DFT results

Compound & Space group & System & Functional & Remark & Result & measured \\
\hline
hydrophilite (CaCl$_{2}$) & - & biaxial ε$_{∥}$ = -2%, (100) plane & DFT (PBEsol) & - & static dielectric constant 7.4 & unstrained CaCl2 (deformed rutile, Pnnm): static permittivity 10.5 \\
MoS2 & - & sheet, +0.5% uniaxial strain in its plane, at right angles to a shortest lattice vector & DFT (PBE) & - & conduction band minimum below the vacuum level 4.28 eV & - \\
HfTaC2 & P4/mmm & - & AM05 & - & average volume per atom 11.5 Å^3/atom & - \\
HfCo$_{2}$ & Fd$\bar{3}$m & at 12 GPa & DFT (PBE) & - & DOS within ~0.2 eV of E$_{F}$ 1.324 states/eV per atom & - \\
BeSnCTe & R3m & - & DFT (PBEsol) & - & DOS within ~0.2 eV of E$_{F}$ 0.546 states/eV per atom; mean Fermi speed 7.240 10⁵ m/s & - \\
Ag$_{6}$GaSb & Pmm2 & -1.5% [100] uniaxial strain & DFT (PBEsol) & - & DOS within ~0.2 eV of E$_{F}$ 0.287 states/eV per atom; ΔE vs. the undeformed cell 0.949 meV per atom; uniaxial stress (tension positive) -1.159 GPa & - \\
ScAuGa & P6$_{3}$mc & biaxial ε$_{∥}$ = -0.8%, (0001) plane & DFT (PBE) & - & average volume per atom 18.5 Å^3/atom & - \\
PbSiSe$_{3}$ & R3m & - & LDA (VWN) & - & DOS within ~0.2 eV of E$_{F}$ 0.246 states/eV per atom & - \\
Zr$_{2}$TlC & P6$_{3}$/mmc & biaxial ε$_{∥}$ = -3%, (11$\bar{2}$0) plane & DFT (PBEsol) & - & unit-cell edge length a 3.280 Å; length of lattice vector c 14.42 Å; mass density 9.630 g/cc; mean nearest-neighbour (NN) spacing 2.443 Å; minimum first-shell coordination distance d$_{min}$ of C 2.234 Å; longest C bond length in the first coordination shell 2.282 Å & unstrained Zr2TlC (M2AX (211 MAX phase), P63/mmc): a = 3.36, c = 14.78 Å, density 9.17 g/cm³ (theoretical density from lattice parameters) \\
CoRuGeSi & Pmn2$_{1}$ & - & DFT (PBEsol) & - & calculated E$_{g}$ 0.00 eV & - \\
Mo2SSe2Te & P21/m & -1.2% biaxial strain in the (001) plane & LAK & - & electron band mass 0.61 mₑ & - \\
Hg3SSeTe & P3m1, trigonal & - & rev-vdW-DF2 & - & calculated E$_{g}$ 0.00 eV & - \\
La$_{2}$Au$_{4}$CdGe & R$\bar{3}$m & - & DFT (PBE) & doubtful: the k-mesh, or the interpolation on it, may be too coarse & DOS within ~0.2 eV of E$_{F}$ 0.465 states/eV per atom & - \\
ordered InP$_{0.6}$As$_{0.4}$ & Cm & +1.2% [010] uniaxial strain & DFT (PBEsol) & - & ΔE vs. the undeformed cell 1.011 meV per atom; uniaxial stress (tension positive) 0.990 GPa & - \\
wurtzite GaP & P6$_{3}$mc & - & WC & - & calculated minimum direct energy gap 1.282 eV & GaP (P63mc): band gap 2.19 eV (nanostructure, film, 10 K, photoluminescence excitation) \\
Bi4SeS & P-3m1 & - & rev-vdW-DF2 & - & average volume per atom 30.1 Å^3/atom & - \\
WVSSe3 & - & sheet & PET-OMat-S (machine-learned potential) & - & formation energy -0.70 eV/atom & - \\
SnZr$_{2}$S$_{6}$ & - & two-dimensional crystal & DFT (PBEsol) & - & IP 6.56 eV & - \\
ordered InP$_{0.2}$As$_{0.8}$ & I$\bar{4}$m2 & +3% strain along [110], no Poisson relaxation & HSE06 hybrid DFT & - & calculated minimum direct energy gap 0.293 eV & - \\
CoPdSi$_{2}$ & P2$_{1}$ & biaxial ε$_{∥}$ = -3%, (001) plane & DFT (PBEsol) & - & average volume per atom 12.0 Å^3/atom & - \\
AgCrSe2 & R3m & - & DFT-LDA & - & total magnetic moment per atom 0.75 Bohr magnetons per atom & saturation moment per atom 0.7 μB (hexagonal delafossite-type, polar R3m, single crystal, in a saturating field, pulsed-field magnetization) \\
Ga2TeSe & P-6m2 & at 2 GPa & PET-OMat-S+D3(BJ) (machine-learned potential) & - & average volume per atom 25.6 Å^3/atom & - \\
PtLiAu$_{2}$ & P2/m & - & DFT (PBE) & - & formation energy -0.26 eV/atom & - \\
ReSTe & F$\bar{4}$3m & - & DFT (PBEsol) & - & unit-cell edge length a 10.03 Å; mass density 9.116 g/cc; mean nearest-neighbour (NN) spacing 2.483 Å & a = 10.057 Å (diffraction) \\
AgMgHBr$_{2}$ & Pmmm & - & DFT (PBEsol) & - & calculated minimum direct energy gap 2.222 eV & - \\
MoReS3Se & Pmm2 & +1.6% uniaxial strain along [010], other dimensions held & rev-vdW-DF2 & - & DOS within ~0.4 eV of E$_{F}$ 0.439 states/eV per atom; ΔE vs. the undeformed cell 0.576 meV per atom; uniaxial stress (tension positive) 0.787 GPa & - \\
ZrWFe2Si2 & Pm & - & DFT (PBE) & - & total magnetic moment per atom 0.13 Bohr magnetons per atom & - \\
Li$_{5}$NbO$_{5}$ & C2/m & - & DFT (PBEsol) & doubtful & electron band mass 0.96 mₑ & - \\
MgGa2O4 & R3m & - & HSE06@PBE & - & calculated E$_{g}$ 3.94 eV & - \\
BaCd$_{2}$P$_{2}$ & P$\bar{3}$m1 & - & CHGNet 0.3.0 (machine-learned potential) & - & average volume per atom 26.4 Å^3/atom & - \\
BaSnHf2O6 & Pmm2 & - & r²SCAN+rVV10 & - & calculated E$_{g}$ 3.57 eV & - \\
ordered MoSe$_{1.5}$Te$_{0.5}$ & P3m1 & biaxial ε$_{∥}$ = -2.4%, (0001) plane & PBE+D3(BJ) & - & lowest zone-center optical phonon frequency (negative if imaginary) 31.71 cm^-1 & - \\